trigonal ZrWC (P3m1) by SevenNet-0 (machine-learned potential) → bulk modulus B0 244 GPa
vacancy-ordered double perovskite Cs2SnCl6, at 0.5 GPa by HSE06@PBE → theoretical smallest direct gap 3.982 eV [measured: Cs2SnCl6 (cubic vacancy-ordered perovskite, Fm-3m) at ambient pressure: optical gap 4.4 eV (powder, optical absorption)]
tetragonal RuNiPt2 (P4/mmm) by PET-OMat-S (machine-learned potential) → frequency of the lowest Γ-point optical mode (negative values denote imaginary frequencies) 98.34 cm⁻¹
orthorhombic ScTaSiGe (Pmc2_1) by PBEsol → N(E) within ~0.2 eV of EF 0.239 states/eV per atom